Simulation summary

PtRu2Zr3 in P4/mmm, tetragonal, (001) in-plane biaxial strain of +2% by PBEsol → N(E) within ~0.2 eV of E_F 0.800 states/eV per atom, E_strain 8.291 meV/atom, mean in-plane normal stress in the tension-positive convention 3.386 GPa
AgCuS in Cmcm, -3% biaxial strain in the (001) plane by PBEsol+D3 (remark: doubtful: it relaxed to a cell whose proportions differ from the given one's by over 8%) → volume per atom 16.3 Å³ per atom; vs measured: unstrained AgCuS (Cmcm): volume = 18.00 Å³/atom (diffraction)
SiC in P4122 by r2SCAN → calculated energy band gap 0.00 eV; vs measured: SiC (hexagonal, P63mc): band gap = 2.86 eV (single crystal, 300 K, indirect, optical absorption)
Ti3MoRu3Co in P4mm by PBEsol → bulk elastic modulus 232 GPa
PbInPt10 in Pmmm, orthorhombic by PET-MAD-S 1.6 (machine-learned potential) → volume per atom 16.3 Å³ per atom
delta3-molybdenum mononitride by PET-OMat-S (machine-learned potential) → heat of formation -0.49 eV atom⁻¹; vs measured: MoN (phase not stated): formation enthalpy = -70 kJ/mol
TiCdCu2Se4 in Fmm2, orthorhombic by HSE06 → calculated energy band gap 1.51 eV
Ni6Se in R-3m, rhombohedral by r2SCAN → heat of formation 0.13 eV atom⁻¹
Sn3Zr6N2 in C2/m, monoclinic by BEEF-vdW (remark: doubtful: it includes the strain energy of another functional's geometry) → heat of formation -0.79 eV atom⁻¹
Al8PAs5Sb2 in R3m, rhombohedral by PBEsol (remark: without LO-TO splitting) → ω_max(Γ) 428 1/cm
BaPdO3 in P63/mmc by vdW-DF3-opt2 → volume per atom 14.8 Å³ per atom
LuSiNO2 in Imma, orthorhombic by WC (remark: doubtful: it includes the strain energy of another functional's geometry) → heat of formation -2.35 eV atom⁻¹
Al3Ga2PAs4 in Imm2, orthorhombic, in the In2Al3PAs4 lattice by r2SCAN → CBM effective mass 0.09 m0
C3NH5Br, freestanding sheet by rVV10 → electron affinity χ 2.74 eV
Pd7Hf in Fm-3m, cubic, P = 3 GPa by LDA → N(E) within ~0.2 eV of E_F 0.837 states/eV per atom
ZrMn2Al5 in I4/mmm by PBEsol → volume per atom 14.8 Å³ per atom
SnHfS2Se2 in P-3m1, trigonal by PBE0 → calculated energy band gap 2.19 eV
CH7F5N6O2S in P-1 by CHGNet 0.3.0+D3(BJ) (machine-learned potential) (remark: doubtful: it relaxed to a cell whose proportions differ from the given one's by over 8%) → volume per atom 9.7 Å³ per atom; vs measured: volume = 10.11 Å³/atom (293 K, diffraction)
YVO4 (yttrium orthovanadate) in I4_1/amd, tetragonal, (100) in-plane biaxial strain of -2% by PET-OMat-S (machine-learned potential) → volume per atom 13.4 Å³ per atom; vs measured: unstrained YVO4 (I41/amd): volume = 13.28 Å³/atom (diffraction)
Cs2ScBr5 in P4/mmm, on the lattice of Cs2ScCl5 by PBEsol → C33 83.12 GPa, C44 10.12 GPa, Poisson's ratio (Voigt–Reuss–Hill average) 0.300, aggregate compressional wave velocity V_P 2.962 km/s, shear sound speed (polycrystalline) 1.583 km/s, Debye temperature Θ_D from the average sound velocity 162.4 K
FeCo3Pd4Ni6 in Pm by SevenNet-l3i5 (machine-learned potential) → lowest zone-centre optic mode frequency (negative when imaginary) 46.67 1/cm
Ru3Pt2NiAl2 in P4/mmm, +1.8% shear strain between [001] and [110] by PBEsol → calculated energy band gap 0.00 eV
Fe6Co5Ni in Immm by PBEsol (remark: without LO-TO splitting) → ω_max(Γ) 303 1/cm
Bi2SSe2 in C2/m, monoclinic, P = 0.5 GPa by GW (G0W0@HSE06) → calculated energy band gap 1.56 eV